Computed values

tetragonal Ga4GeSb2Se (space group I-42m) by HSE06 => calculated least direct gap 0.65 eV, calculated band gap with spin-orbit coupling 0.46 eV
BaMnSbF (space group P4/nmm) by r2SCAN+rVV10 => magnetic moment 0.00 μB/atom
rhombohedral Ta5W2 (space group R-3m) by r2SCAN => calculated band gap 0.00 eV
trigonal NiCu2 (space group P-3m1) by r2SCAN+rVV10 => density 9.43 g/cm³, energy above competing phases 21 meV/atom, cohesive energy 4.37 eV/atom, states at Fermi level 0.46 per eV per atom
monoclinic CaYF5 (space group C2/c) by r2SCAN => calculated band gap 7.98 eV
orthorhombic MoCo2B4 (space group Immm) by r2SCAN => shear modulus 199 GPa, Young's modulus 494 GPa [observed: Young's modulus 420 GPa (nanoindentation)]
(100)-oriented monoclinic YHf4N surface (space group C2/c) by r2SCAN => adsorption energy of H by r2SCAN -1.28 eV
hexagonal Sr3(BO3)As (space group P6_3/mmc) by r2SCAN+rVV10 => shear modulus 42 GPa, Young's modulus 103 GPa
TiTa2C3 (space group Immm), dilute In solute by r2SCAN => heat of solution of In 3.82 eV, heat of solution of In at saturation 3.82 eV, change of volume by one atom of In 6.1 Å³
tetragonal SrRhSi (space group P4/nmm) by r2SCAN => shear modulus 32 GPa, Young's modulus 76 GPa
stannite Cu2CdGeTe4 by r2SCAN+rVV10 => density 6.05 g/cm³, energy above competing phases 13 meV/atom, cohesive energy 3.14 eV/atom [observed: density 6.12 g/cm³ (stannite, 300 K, X-ray)]
(101)-oriented monoclinic GaAl2N3 surface (space group Cm) by band alignment in G0W0 (on r2SCAN's bands) => ionisation energy by G0W0 at the most stable face 7.36 eV, electron affinity by G0W0 2.09 eV
tetragonal TbNi2Si2 (space group I4/mmm) by r2SCAN => volume 14.8 Å³/atom [observed: volume 14.90 Å³/atom (diffraction)]
monoclinic Zr5TaN6 (space group C2/m) by r2SCAN => formation energy -1.78 eV/atom
orthorhombic Sr3Pd3In (space group Cmcm) by r2SCAN => magnetic moment 0.00 μB/atom
monoclinic BaCoO3 (space group C2/m) by r2SCAN => magnetic moment 0.20 μB/atom